Simulation summary

TaTe₂ (P3̄m1, #164) by a learned potential, harmonic, on a structure that the potential relaxed and DFT didn't => MLIP-predicted lowest ω_opt(Γ) (< 0 if imaginary) 114 cm^-1, highest zone-centre mode wavenumber from an ML force field neglecting LO/TO splitting 219 cm^-1, lowest cell-doubling zone-boundary phonon frequency (MLIP, imaginary modes shown as negative) 25 cm^-1, frequency of the most unstable phonon mode with a machine-learned interatomic potential (negative, or 0 if all modes are stable) -41 cm^-1, maximum phonon frequency (machine-learning potential) 223 cm^-1
C15 YAl₂ by r²SCAN => formation energy -0.6 eV/atom [expt.: formation enthalpy -160 kJ/mol (give or take 0.026, at 298 K, by high-temperature Calvet calorimetry)]
Li₂Pb₂Te₃ (P3̄m1, #164) by r2SCAN, of the electrons alone, at long wavelengths => n 3.395, birefringence 0.280
Bi2SnS4 (R-3m) by r²SCAN => electronic contribution to the dielectric constant 14.27
Li₄MnOF₄ (I4/mmm, #139) by r2SCAN+U => formation energy -2.9 eV/atom
TaS₂ (P6₃/mmc, #194) by a sum over the Fermi surface (r2SCAN on LDA's structure, without spin-orbit coupling) => mean intraband plasma frequency 3.32 eV, ħω_p (minimum over directions) 1.72 eV, maximum plasma frequency over all directions 3.88 eV, RMS Fermi velocity v_F,rms 3.27 10⁵ m/s, electron mean free path–resistivity product λρ_0 15.0 10⁻¹⁶ Ω m², ρ_0λ along the optimal transport axis 10.9 10⁻¹⁶ Ω m² [expt.: plasma energy 2.98 eV (roughly, in the basal plane, from the integrated optical conductivity, on a single crystal)]
Sr₂GaNbO₆ (R3̄, #148) by r²SCAN => formation energy -3.0 eV/atom
Tl2S (P-3m1) by HSE06 => calculated band gap 0.0 eV [expt.: Tl2S (R-3): band gap 1.2 eV]
Sr(HF)₂(HF₂)F (P1, #1) by r²SCAN => magnetic moment per atom 0.0 μB/atom
SrMg₂Au (Cmcm, #63) by r2SCAN, from the optical spectrum => ω_p,intra 4.31 eV
BaPt₂Al₂ (P4/nmm, #129) by r2SCAN+rVV10 => width of the energy window where the principal components of Re ε differ in sign 0.00 eV, C*_ab 8, color coordinate L* 83, redness (a*) 0.00, b* color value (+ yellow, − blue) 8, lowest of the three principal plasma energies 3.11 eV
CaAl₂O(BO₃)₂ (R32, #155) by PBEsol => formation energy -2.9 eV/atom
DyCuW₂O₈ (P1̄, #2) by HSE06 (remark: 4f levels left out) => calculated minimum direct band gap 2.70 eV
Cs₂HfF₆ (P3̄m1, #164) by PBE0 => magnetic moment per atom 0.0 μB/atom
Cs2ZnF4 (Pnma) by r²SCAN => calculated density 4.47 g/cc, decomposition energy (negative if stable) 32 meV/atom, cohesive energy 3.71 eV/atom
CsPb2Ta3O10 (P4/mmm) by HSE06 => calculated minimum direct band gap 4.16 eV, bandgap calculated with spin–orbit coupling (SOC) 3.17 eV, calculated density 8.54 g/cc, decomposition energy (negative if stable) 28 meV/atom
2H-SiC by HSE06 => calculated band gap 3.1 eV [expt.: band gap 3.2 eV (2H)]
Ca₂RuH₄ (I4/mmm, #139) by r²SCAN => formation energy -0.6 eV/atom
AlBS₃ (Cc, #9) by r²SCAN => static k value 8
rock-salt ThS by r2SCAN+rVV10 => average volume per atom 23 Å3/atom [expt.: volume 22.93 Å³/atom (diffraction)]
Li2BH4Cl (I41/a) by a learned potential, harmonic, on a structure that the potential relaxed and DFT didn't => MLIP-predicted lowest ω_opt(Γ) (< 0 if imaginary) 38 cm^-1, highest zone-centre mode wavenumber from an ML force field neglecting LO/TO splitting 2513 cm^-1, lowest cell-doubling zone-boundary phonon frequency (MLIP, imaginary modes shown as negative) -87 cm^-1, frequency of the most unstable phonon mode with a machine-learned interatomic potential (negative, or 0 if all modes are stable) -87 cm^-1, maximum phonon frequency (machine-learning potential) 2517 cm^-1
cubic double perovskite Sr₂CdWO₆ by r²SCAN => formation energy -2.6 eV/atom
Cs₂BiSe₆ (R3̄, #148) by r2SCAN+rVV10 => average volume per atom 33 Å3/atom
Cs₂Mo₃Sb₃ (P6̄m2, #187) by a learned potential, Reuss's bound at 300 K, on a structure that the potential relaxed and DFT didn't => bulk modulus in the Reuss approximation at room temperature computed with a machine-learned force field 29 GPa